Simulation summary

Experiment gives NaNO2 (Imm2) a formation enthalpy of -358.7 kJ/mol, or -0.9294 eV/atom (298 K). When ferroelectric sodium nitrite is calculated with B3LYP, the E$_{form}$ is -0.9 eV/atom.

Experiment gives RbCoF3 (Pm-3m) a = 4.127 Å. We ran r2SCAN on perovskite rubidium cobalt fluoride and found that its lattice constant a is 4.111 Å.

In experiments on Al (Fm-3m), the volume is 16.60 Å³/atom (diffraction). When fcc aluminum is calculated with LAK, the atomic volume is 16 Å^3/atom.

We ran BLYP on hcp scandium [P6$_{3}$/mmc, no. 194] and found that its spin magnetic moment of Sc is 0.00 Bohr magnetons.

When ZnSc2S4 [Fd-3m] is calculated with PBE0, the atomic volume is 21 Å^3/atom.

When sodium trititanate (Na$_{2}$Ti$_{3}$O$_{7}$) [P2$_{1}$/m, no. 11] is calculated with BLYP (remark: without LO-TO splitting), the highest optical phonon frequency at Γ is 857 cm⁻¹.

In the lab, Bi2O3 (β, tetragonal, P-421c) shows a band gap of 2.58 eV. When alpha-Bi2O3 [P21/c] (on the r2SCAN structure) is calculated with B3LYP, the calculated lowest direct bandgap is 4.04 eV.

Measurements on CeIn3 (Pm-3m) find a = 4.689 Å (powder, graphical extrapolation to 293 K, X-ray diffraction). When CeIn$_{3}$ [Pm$\bar{3}$m, no. 221] is calculated with r²SCAN+D3, the lattice constant a is 4.665 Å.